First-principles data

TaNbO5 (Pm) (-2% uniaxial strain along [001]) was studied in MACE-MPA-0 (machine-learned potential), where its volume equals 14.3 Å³ per atom.

Within GGA-PBEsol, hexagonal CoSb6Se2 (P-62m) (on the lattice of CoSb6Te2) is found to have a theoretical band gap of 0.00 eV.

CsErSe4 (P4/nbm) (+0.8% uniaxial strain along [001]) was studied in GGA-PBEsol (remark: not the ground state), where its mean transverse strain equals -0.138 %.

Within RPBE, orthorhombic InBiF4 (Cmmm) (remark: without LO-TO splitting) is found to have a top optical phonon of 401 cm⁻¹.

Within optB88-vdW, a freestanding sheet of As2Sb2STe5 is found to have an energy of formation of 0.02 eV per atom.

Experimentally, HgS (F-43m) has a highest zone-centre phonon of 177 cm⁻¹ (film, optical spectra). Within GGA-PBEsol, β-HgS (F-43m) (remark: without LO-TO splitting) is found to have a top optical phonon of 176 cm⁻¹.

Within SCAN, tetragonal YAlN2 (P4/mmm) is found to have a lowest optical phonon at the zone centre (negative if imaginary) of -346.0 cm⁻¹.

monoclinic PdNiGe2 (P21/m) (+3% biaxial strain in the (001) plane) was studied in GGA-PBEsol, where its density of states within about 0.2 eV of the Fermi level equals 0.290 states/eV per atom.

Measurements on CaCd2P2 (P-3m1) find a density of 4.87 g/cm³ (CaAl2Si2 type, X-ray density, X-ray diffraction) and a = 4.277, c = 7.031 Å (CaAl2Si2 type, X-ray diffraction). trigonal CaCd2P2 (P-3m1) was studied in GGA-PBE, where its density equals 4.764 g/cm³, its mean distance to the nearest neighbour equals 2.712 Å, its lattice constant a equals 4.316 Å, its lattice constant c equals 7.062 Å and its mean distance from the P site to its 7 nearest neighbours equals 2.823 Å.

TiGeSiO6 (P2) (-1% uniaxial strain along [010]) was studied in HSE, where its theoretical smallest direct gap equals 6.116 eV.

Within r²SCAN, rhombohedral Hf2NbTi2C5 (R3m) (-1.5% biaxial strain in the (0001) plane) is found to have a volume of 11.1 Å³ per atom.

Within GGA-PBEsol, trigonal ordered Mg0.25Zn0.75O (P3m1) (-1.5% biaxial strain in the (10-10) plane) is found to have a lattice constant c of 20.44 Å, a density of 5.045 g/cm³, a mean distance to the nearest neighbour of 1.964 Å, a shortest distance from O to its first shell of neighbours of 1.952 Å, a longest distance from O to its first shell of neighbours of 1.981 Å and a strain normal to the (10-10) plane of 1.685 %.